First-principles data

According to r²SCAN+rVV10, ZnP2 in No. 98 has an energy of formation of -0.2 eV/atom. In experiments on ZnP2 (phase not stated), the formation enthalpy is -101.7 kJ/mol (298 K).

According to r²SCAN, TiSr2GeN4 in No. 99 has a volume of 14 Å³/atom.

At the HSE level, LaP3O9 in C2221 shows a calculated least direct gap of 7.51 eV.

According to HSE, YSeO3F in No. 11 has an energy of formation of -2.5 eV/atom.

According to a learned potential, quasi-harmonic to first order, on a structure that the potential relaxed and DFT didn't, NdNi2As2 in P4/nmm has a mean linear thermal expansion at 300 K by a learned potential of 12.7 10⁻⁶/K, a mean linear thermal expansion from 300 to 1000 K by a learned potential of 13.3 10⁻⁶/K, a mean Grüneisen parameter at 300 K by a learned potential of 2.04, a thermal pressure coefficient at 300 K by a learned potential of 4.89 MPa/K, a thermal expansion along a at 300 K by a learned potential of 17.0 10⁻⁶/K and a thermal expansion along b at 300 K by a learned potential of 17.0 10⁻⁶/K.

At the HSE level, SnGaSrH in No. 156 shows a volume of 22 Å³/atom. In experiments on it, the volume is 22.59 Å³/atom (diffraction).

According to GW (G0W0 from r²SCAN), AlScO3 in No. 194 has a calculated band gap of 7.1 eV.

At the r²SCAN+U level, TaCoCa2O6 in No. 148 (temperature: 300) shows a lattice thermal conductivity in its best direction at 300 K by the Boltzmann equation in r2SCAN+U of 2.67 W/(m K), a mean lattice thermal conductivity with one isotope of each element at 300 K by the Boltzmann equation in r2SCAN+U of 2.58 W/(m K), a mean width of the phonons, as a share of their frequency, in r2SCAN+U at 300 K of 4.0 %, a share of the lattice thermal conductivity that is tunnelling between modes in r2SCAN+U at 300 K of 23 %, a share of the heat-carrying phonons' scattering that is by four-phonon collisions at 300 K by the Boltzmann equation in r2SCAN+U of 25 % and a free path beyond which half of the heat is carried at 300 K by the Boltzmann equation in r2SCAN+U of 1.6 nm.

According to an optimally tuned hybrid (PBE-based), Cs2CdTiSe4 in Fddd has a tuned share of exact exchange at short range of 35.8 % and a spread of the Wannier function that it's tuned on of 6.29 Å².

According to r²SCAN, Cu2BeSiO4 in C222 has an energy of formation of -2.0 eV/atom.

At the r²SCAN level, K2Hg5Se6 in P-4m2 shows a net moment of 0.0 μB/atom.

According to optB86b-vdW, vacancy-ordered double perovskite Rb2PdBr6 in Fm-3m has a volume of 31 Å³/atom. Measurements on it find a volume of 27.94 Å³/atom (diffraction).

At the r²SCAN+rVV10 level, K2RbSe3 in No. 38 shows an energy of formation of -1.1 eV/atom.

According to r²SCAN, BaIn2P2 in P63/mmc (temperature: 300) has a free path beyond which half of the heat is carried at 300 K by the Boltzmann equation in r2SCAN of 51.0 nm.

At the r²SCAN level, Co2NbLi in No. 139 shows a calculated band gap of 0.0 eV.

At the GGA-PBEsol level, ThVB4 in Pbam shows an energy of formation of -0.7 eV/atom.